Simulation summary

1. telluropalladinite (Pd9Te4), (001)-oriented surface, terminated by Pd over Pd and Pd: r2SCAN surface energy 0.76 J/m^2
2. ordered ZnTe0.5Se0.5 (P-4m2), Te monovacancy (VTe): DD-RSH-CAM (remark: further charges may be stable) (2+/0) thermodynamic transition level above the valence band edge 1.08 eV, (2+/0) thermodynamic transition level below the conduction band edge 1.35 eV, (0/2-) thermodynamic transition level above the valence band edge 1.88 eV, (0/2-) thermodynamic transition level below the conduction band edge 0.55 eV
3. NbPdSi (Pnma), neutral Pd monovacancy (VPd), Pd-rich growth conditions: r2SCAN E_form 2.00 eV
4. Nb2CS MAX phase (P63/mmc), dilute O solute on C's site: r2SCAN (remark: with a chemical potential of -1.2 eV for the replaced atom) E_sol relative to the pure solute element -2.46 eV
5. Cs2NaAl3F12 (R-3m), (01-12)-oriented surface, terminated by half a plane of F over Cs, from the bulk band edges: r2SCAN IP 8.72 eV
6. NaErSe2 (R-3m), (0001) surface, ending in half a plane of Na over Se, from the bulk band edges: HSE06 (remark: 4f levels left out) IP 3.52 eV
7. K2SrP4O12 (I-4), Ba on K's site: r²SCAN with HSE06 band edges (+/-) thermodynamic transition level above the valence band edge 5.72 eV, (+/-) thermodynamic transition level below the conduction band edge 1.92 eV
8. C16H14CaN2O4 (C2/c), (11-1)-oriented surface, terminated by O (out of COH2) over H, half a plane of H, CH2 (out of COH2) and C3OH: r²SCAN+rVV10 outward displacement of the outermost O atoms relative to the slab centre -1.17 Å
9. CaAl2SiO6 (Cc), substitutional Li on the Ca site (LiCa), Δμ at the growth limit of lowest defect ΔH_f: r²SCAN with HSE06 band edges (remark: further charges may be stable) ΔE_f(q = +1) with the Fermi energy at the VBM 1.71 eV, ΔE_f(q = 0) with the Fermi energy at the VBM 1.45 eV, ΔE_f(q = -1) with the Fermi energy at the VBM 3.45 eV
10. rock-salt InSe (Fm-3m), (100) surface, ending in InSe over InSe: r2SCAN work function Φ 4.19 eV [experiment: InSe (R3m): work function 4.5 eV ((001) face, XPS secondary-electron cutoff)]
11. spinel ZnCr2S4: r2SCAN E_above_hull 0.0 meV atom⁻¹, atomization energy per atom 3.97 eV per atom, mass per unit volume 3.95 g/cm3 [experiment: density 4.045 g/cm³ (kalininite, spinel, natural mineral with minor Cu, V and Sb, calculated from X-ray cell)]
12. RuSi4P4 (P1), (101) surface, ending in half a plane of P over P and Si, from the bulk band edges: r2SCAN electron affinity χ 4.10 eV
13. Tb2Pd2Pb (P4/mbm), Pb–Pd exchange defect, charge: 0: r2SCAN E_f (close antisite pair) 1.34 eV
14. InGaZnO4 (P2/m), Hf-vacancy pair (HfIn–VIn), ordered alloy phase: r2SCAN (remark: Hf_In–v_In can rearrange into a lower defect) (-/2-) thermodynamic transition level above the valence band edge 0.45 eV
15. Ca4IrGa (C2/c), (010)-oriented surface, terminated by 2 Ca over Ga: r2SCAN surface energy 0.58 J/m^2
16. Ti5Al2C3 MAX phase, neutral C monovacancy (VC), Wyckoff position 6c at (0, 0, 0.36), C-rich limit: r2SCAN E_form 2.73 eV
17. RuP3O9 (P-1), (01-1)-oriented surface, terminated by O over P: r2SCAN on-site magnetic moment μ of the outermost Ru atoms 1.04 μ_B
18. rhombohedral Bi2Te3 (R-3m), substitutional Sn on the Bi site (SnBi), Δμ at the growth limit of lowest defect ΔH_f: r²SCAN+rVV10 with HSE06 band edges (remark: further charges may be stable) ΔE_f(q = 0) with the Fermi energy at the VBM 0.39 eV, ΔE_f(q = -1) with the Fermi energy at the VBM 0.47 eV
19. LaCuHf2N4 (Cmcm), Cu monovacancy (VCu), at the chemical potentials of the host's decomposition phases: r²SCAN with HSE06 band edges defect formation enthalpy with the Fermi energy at midgap 0.24 eV
20. BaCu2Se2 (Pnma), interstitial Cu, in the growth that favours it most: r²SCAN with HSE06 band edges defect formation enthalpy with the Fermi energy at midgap 1.45 eV
21. wurtzite AlN (P63mc), S-Zn pair (SN–ZnAl): PBE0 (remark: at or just beyond a band edge in HSE06) acceptor ionization energy (0/-) 6.09 eV, (0/-) thermodynamic transition level below the conduction band edge 0.23 eV
22. SbF5 (C2/c), (110)-oriented surface, terminated by F over F, F, F and F, from the bulk band edges: HSE06 electron affinity χ 5.82 eV
23. HfTiN2 (R-3m), (0001) surface, ending in half a plane of Ti over N: r2SCAN work function Φ 3.72 eV
24. Y3Mg3IrPd2 (P-62m), (11-20) surface, ending in half a plane of Mg over 2 Mg and, on the other side, ending in half a plane of Mg over 2 Y: r2SCAN average surface energy of the two slab faces 1.14 J/m^2, mean direction-averaged surface stress (tensile positive) 1.5 N/m